DFT results

HgZnSSe [R3m] was studied in HSE06, where its calculated widest gap in the density of states around EF equals 0.876 eV and its calculated energy gap between occupied and unoccupied states equals 0.876 eV.
MgCr2O4 [Cmcm] was studied in HSE06 (remark: not the ground state), where its calculated widest gap in the density of states around EF equals 3.297 eV, its calculated energy gap between occupied and unoccupied states equals 3.297 eV and its largest atomic spin magnetic moment equals 2.582 μ_B. When MgCr2O4 (Fd-3m) is measured, the optical gap is 1.95 eV (nanostructure, diffuse reflectance). When MgCr2O4 (phase not stated) is measured, the ordered moment is 2.63 μB (for Cr, 4.2 K).
P on the In site in thortveitite-type In2Ge2O7 [C2/m] (1/6 substitution) was studied in HISS, where its calculated widest gap in the density of states around EF equals 3.695 eV and its calculated energy gap between occupied and unoccupied states equals 3.695 eV. When undoped In2Ge2O7 (C2/m) is measured, the band gap is 4.43 eV.
Within HSE06, a neutral vacant In site (site 3 of 3) in In3Al4P6As [Cm] (supercell of 42 atoms) (remark: doubtful: the moment doesn't fit the electron count, so bands are partly filled on this k-mesh) is found to have a calculated widest gap in the density of states around EF of 1.079 eV, a calculated energy gap between occupied and unoccupied states of 0.000 eV, a net spin magnetization integrated over the cell of 2 μ_B and a largest atomic spin magnetic moment of 0.467 μ_B.
Within r²SCAN+D3(BJ)-ATM, Ti substituting for Zr in La2Zr2O7 [Fd-3m] (1 in 8) is found to have a calculated widest gap in the density of states around EF of 3.862 eV and a calculated energy gap between occupied and unoccupied states of 3.862 eV.
Within HSE06, MgCd5S2Te4 [P1] is found to have a calculated widest gap in the density of states around EF of 1.258 eV and a calculated energy gap between occupied and unoccupied states of 1.258 eV.
Within B1WC, Na on the Li site (4-fold site) in K2Li3I5 [C2/m] (1/9 substitution) is found to have a calculated widest gap in the density of states around EF of 4.823 eV and a calculated energy gap between occupied and unoccupied states of 4.823 eV.
Mg on the Ca site in CaSnO3 [R-3] (1/14 substitution) was studied in HSE06, where its calculated widest gap in the density of states around EF equals 4.738 eV and its calculated energy gap between occupied and unoccupied states equals 4.738 eV. As measured, undoped CaSnO3 (R-3) has a band gap of 4.4 eV (powder, optical absorption).
Within DD-RSH-CAM, a neutral P antisite on the As site (site 2 of 5) in InAl7PAs7 [Cm] (supercell of 32 atoms) is found to have a calculated widest gap in the density of states around EF of 2.126 eV and a calculated energy gap between occupied and unoccupied states of 2.126 eV.
Within HSE06, In6AlP5Sb2 [P1] is found to have a calculated widest gap in the density of states around EF of 0.832 eV and a calculated energy gap between occupied and unoccupied states of 0.832 eV.
Within SCAN+rVV10, In7GaSe8 [P3m1] is found to have a calculated widest gap in the density of states around EF of 0.614 eV and a calculated energy gap between occupied and unoccupied states of 0.614 eV.
chalcopyrite ZnGeAs2 [I-42d] was studied in HSEsol, where its calculated widest gap in the density of states around EF equals 0.939 eV and its calculated energy gap between occupied and unoccupied states equals 0.939 eV. In the lab, it shows a band gap of 1.15 eV (chalcopyrite, at Γ).
A neutral vacant Se site in Cd6SSe2Te3 [P-4m2] (supercell of 24 atoms) was studied in N12-SX, where its calculated widest gap in the density of states around EF equals 1.458 eV and its calculated energy gap between occupied and unoccupied states equals 1.458 eV.
Sn on the Nb site in layered LiNbO2 (1/8 substitution) was studied in LDA (remark: doubtful: the moment doesn't fit the electron count, so bands are partly filled on this k-mesh), where its calculated widest gap in the density of states around EF equals 0.901 eV and its calculated energy gap between occupied and unoccupied states equals 0.000 eV.
A neutral vacant Te site (site 2 of 5) in HgZn5SeTe5 [Cm] (supercell of 36 atoms) was studied in HSE06, where its calculated widest gap in the density of states around EF equals 1.368 eV and its calculated energy gap between occupied and unoccupied states equals 1.368 eV.
A neutral vacant Te site (site 5 of 5) in a sheet of In2Ga4Te5Se (supercell of 36 atoms) was studied in HSEsol, where its calculated widest gap in the density of states around EF equals 1.865 eV and its calculated energy gap between occupied and unoccupied states equals 1.865 eV.
Ba on the La site in LaGe2TaO8 [I-4] (1/4 substitution) was studied in r²SCAN (remark: doubtful), where its calculated widest gap in the density of states around EF equals 2.852 eV.
Within GW (G₀W₀@r²SCAN), Pt substituting for Mn in MgMn2O4 [Fddd] (1 in 8) is found to have a calculated widest gap in the density of states around EF of 2.292 eV and a calculated energy gap between occupied and unoccupied states of 2.292 eV.
Within HSE06, As on the N site (site 1 of 3) in Mg2TiSiN4 [Pmn2_1] (1/16 substitution) is found to have a calculated widest gap in the density of states around EF of 2.316 eV and a calculated energy gap between occupied and unoccupied states of 2.316 eV.
Within HSE12, Pb on the Sn site (next to 4 Si) in Sn3Ge3Si2 [Pmm2] (1/12 substitution) is found to have a calculated widest gap in the density of states around EF of 0.352 eV and a calculated energy gap between occupied and unoccupied states of 0.352 eV.
Within HSE06, rhombohedral GeTe (remark: doubtful) is found to have a calculated widest gap in the density of states around EF of 0.761 eV and a calculated energy gap between occupied and unoccupied states of 0.761 eV. Experimentally, it has an optical gap of 0.5 eV.
Pb on the Ga site (site 3 of 4) in Ga4Al4NP7 [P1] (1/8 substitution) was studied in PBEsol+D3(BJ) (remark: doubtful: the moment doesn't fit the electron count, so bands are partly filled on this k-mesh), where its calculated widest gap in the density of states around EF equals 0.560 eV and its calculated energy gap between occupied and unoccupied states equals 0.000 eV.
SrScCuTe3 [Cmcm] was studied in HSE06, where its calculated widest gap in the density of states around EF equals 0.957 eV and its calculated energy gap between occupied and unoccupied states equals 0.957 eV.
Within HSE06, a neutral Ca vacancy in CaB2H8 [P42/m] (44-atom cell) is found to have a calculated widest gap in the density of states around EF of 3.301 eV, a calculated energy gap between occupied and unoccupied states of 1.844 eV, a net spin magnetization integrated over the cell of 2 μ_B and a largest atomic spin magnetic moment of 0.192 μ_B.